Task: estimate the SevenNet-l3i5 (machine-learned potential) result for NbMoNi6 (P-3m1) (2 + 2 superlattice).
Answer: formation energy -0.2 eV/atom

Experimentally, YAlO3 (P63/mmc) has a volume of 12.34 Å³/atom (diffraction).
Q: What does HSE06 hybrid DFT give for cubic perovskite yttrium monoaluminate?
A: The volume is 10 Å³/atom.

Q: What does rVV10 give for ordered Ta0.5Nb0.5S2 (P3m1, no. 156) ((4,4) superlattice)?
A: The volume is 20 Å³/atom.

Task: estimate the PBEsol+DMFT result for Fe3Hf2MnZr2 (P4mm, no. 99) ((2,2) superlattice).
Answer: theoretical band gap 0.0 eV